Simulation summary

Q: What does DFT-r2SCAN give for Nd2Hf2O5S2 in I4/mmm (remark: 4f levels left out)?
A: The calculated bandgap is 2.8 eV.

Q: What does DFT-HSE06 give for Mn2V3W(PO4)6 in P1?
A: The calculated bandgap is 2.1 eV.

Q: What does DFT-HSE06 give for Cs3Ca2USe6 in C2/m?
A: The calculated bandgap is 2.4 eV.

Task: estimate the DFT-HSE06 result for NaMnSi2O6 in C2/c.
Answer: calculated bandgap 3.0 eV

Task: estimate the DFT-HSE06 result for YPaSe4 in C2/m.
Answer: calculated bandgap 1.9 eV

Task: estimate the DFT-HSE06 result for CuTe2 in Pnnm.
Answer: calculated bandgap 0.0 eV
When CuTe2 (Pa-3) is measured, the band gap is 0 eV (a metal, no gap).

Q: What does DFT-r2SCAN give for Nb2V4C3S3 in C2/c?
A: The calculated bandgap is 0.0 eV.

Q: What does DFT-HSE06 give for TbZn3As3 in P63/mmc (remark: 4f levels left out)?
A: The calculated bandgap is 0.6 eV.

Q: What does r²SCAN+rVV10 give for C22H28Cl6O9 in R3m?
A: The calculated bandgap is 4.3 eV.

Q: What does DFT-HSE06 give for BaEuAg2Te2F2 in P4mm?
A: The calculated bandgap is 2.1 eV.

Task: estimate the r²SCAN+rVV10 result for BaCeAgSeS2 in Cmcm.
Answer: calculated bandgap 0.8 eV

Q: What does DFT-r2SCAN give for trimanganese carbide in P6322?
A: The calculated bandgap is 0.0 eV.